Computed values

MGGAC run on SnAt2, two-dimensional (2D) nanosheet finished: ionization energy = 5.73 eV
PET-OMAD-S (machine-learned potential) run on Ba4ZnCd (P4/mmm), 1 + 1 superlattice finished: formation energy = -0.14 eV per atom
LDA run on Zr2Co2Ni (Immm) (remark: doubtful: it includes the strain energy of another functional's geometry) finished: formation energy = -0.39 eV per atom
PBEsol run on Hf2Zr2RuRh3 (Amm2), 1 + 1 superlattice finished: formation energy = -0.78 eV per atom
AM05 run on cadmium germanium diphosphide (R3m) finished: density of states N(E) averaged over approximately EF ± 0.4 eV = 0.253 states/eV per atom
PBEsol run on RbAlS2 (Ama2) finished: average electron effective mass = 0.36 m_e
PET-MAD-S 1.6 (machine-learned potential) run on Ga (Cmcm) finished: average volume per atom = 18.2 Å^3/atom [experimental value: volume 18.68 Å³/atom (257 K, diffraction)]
SOGGA run on BaSrFe2Co2P4 (C222), 1 + 1 superlattice finished: density of states N(E) averaged over approximately EF ± 0.4 eV = 0.500 states/eV per atom
PET-MAD-S 1.6 (machine-learned potential) run on Sc2GeS (R-3m) finished: arithmetic mean of the Voigt and Reuss shear moduli = 48.93 GPa, Hill Young's modulus EH = 122.0 GPa, c11 = 135.1 GPa, c12 = 37.40 GPa, c13 = 62.95 GPa, c33 = 127.7 GPa
r²SCAN+SOC run on Ir2Rh4Al3Ga3 (Pmmm), 2 + 2 superlattice (remark: doubtful: it includes the strain energy of another functional's geometry) finished: formation energy = -0.86 eV per atom
PBEsol run on PtPdCo3 (Imm2) finished: magnetic moment per atom = 1.19 μ_B/atom
HSE06 run on Ni4BC (P-6m2), 1 + 1 superlattice finished: density of states N(E) averaged over approximately EF ± 0.4 eV = 0.328 states/eV per atom
r2SCAN run on Nb3S (Pm-3n) finished: calculated density = 7.995 g/cm3, mean nearest-neighbour distance = 2.602 Å, cell parameter a = 5.054 Å, average distance between S and its 12 nearest neighbours = 2.825 Å
PBEsol run on RhPt2AlGa (Cmmm), 2 + 2 superlattice finished: formation energy = -0.71 eV per atom
MS1 run on VSeS (P-3m1), 4 + 4 superlattice finished: density of states N(E) averaged over approximately EF ± 0.4 eV = 0.490 states/eV per atom, spin polarisation in the vicinity of the Fermi level = 59.51 %, largest on-site spin moment = 1.225 Bohr magnetons
r2SCAN run on CsKAgF5 (Pmmm), 1 + 1 superlattice finished: average volume per atom = 19.9 Å^3/atom